DFT results

## PdSe [P42/mmc], at 6 GPa
vdW-DF3-opt1 results
atomic volume: 20.2 Å3/atom
experiment: PdSe (P42/mbc) at ambient pressure: volume 19.50 Å³/atom (153 K, diffraction)

## Mg5Hg2S6Se [Imm2]
PBEsol results
directional harmonic mean hole mass ⟨1/m_h*⟩⁻¹: 0.532 m₀

## Ga₃Ru₂ [I4/mmm], +1.5% uniaxial strain along [100]
optB88-vdW results
DOS near E_F (about ±0.2 eV): 0.444 states/eV per atom
total energy per atom referenced to zero strain: 1.957 meV/atom
σ (uniaxial, tension positive): 2.744 GPa

## Heusler MnCo₂Sb [Fm3̄m], at 3 GPa
PBEsol results
remark: without LO-TO splitting
highest Γ-point phonon frequency: 248 cm-1

## TaSi₂C₃ [P3m1]
HSEsol results
atomic volume: 11.4 Å3/atom

## PbRh₄Sr₄Si₃ [I4mm]
LDA results
remark: doubtful: it includes the strain energy of another functional's geometry
formation energy from the elements: -0.68 eV/atom

## cubic TaC, +1.6% biaxial strain in the (110) plane
r2SCAN results
remark: doubtful
room-temperature resistivity: 24.1 micro-ohm cm
experiment: unstrained TaC (Fm-3m): resistivity 25 μΩ cm (298 K)

## Li2HgBr2I2 [P1]
r2SCAN results
remark: without LO-TO splitting
highest Γ-point phonon frequency: 342 cm-1

## Cu₂RhSc [I4/mmm]
PET-OMat-S (machine-learned potential) results
formation energy from the elements: -0.44 eV/atom

## In6NP2As3 [P3m1], +2% biaxial strain in the (0001) plane, other dimensions held
PBEsol results
remark: without LO-TO splitting
highest Γ-point phonon frequency: 477 cm-1

## Pd₂ScMg₂ [C2/m]
HISS+SOC results
remark: doubtful: it relaxed to a cell whose proportions differ from the given one's by over 8%
DOS near E_F (about ±0.2 eV): 0.327 states/eV per atom

## PtAg5 [P-6m2]
PBEsol results
formation energy from the elements: 0.00 eV/atom

## Mo₂Ti₂C₃ [C2/m], +2.25% biaxial strain in the (001) plane
LDA results
DOS near E_F (about ±0.2 eV): 0.423 states/eV per atom

## AlCuSTe [I2₁2₁2₁]
PBEsol+D3 results
effective mass of electrons: 0.21 m₀

## Ag2ZnGeSe4 [I-42m]
TM results
remark: doubtful: it includes the strain energy of another functional's geometry
formation energy from the elements: -0.20 eV/atom

## Zn₃MgS₂Se₂ [Pm]
HSE06 results
calculated VBM–CBM gap: 2.66 eV

## beta-Cu2HgI4 [I-42m]
GFN1-xTB (tight binding) results
atomic volume: 33.5 Å3/atom
experiment: volume 32.45 Å³/atom (diffraction)

## BAl₅N₄P₂ [P3m1]
LDA results
DOS near E_F (about ±0.4 eV): 0.083 states/eV per atom

## NiCN₂ [R3̄m], -4.5% biaxial strain in the (0001) plane
LDA results
largest on-site spin moment: 1.018 μ_B

## InBF₄ [I4̄2m]
r2SCAN results
remark: without LO-TO splitting
highest Γ-point phonon frequency: 1023 cm-1

## ilmenite-type NiMnO₃ [R3̄]
r2SCAN results
wavenumber of the lowest-lying optical phonon at the Brillouin zone centre (negative if imaginary): 196.8 cm-1

## Zn₂LiNaCs₂Se₄ [C222]
LC-ωPBE results
bulk modulus B: 28 GPa

## TiRuIrAl [F-43m]
r2SCAN results
directional harmonic mean hole mass ⟨1/m_h*⟩⁻¹: 0.184 m₀

## HgMnS₂ [Pmc2₁]
HSE03 results
remark: not the ground state
atomic volume: 24.3 Å3/atom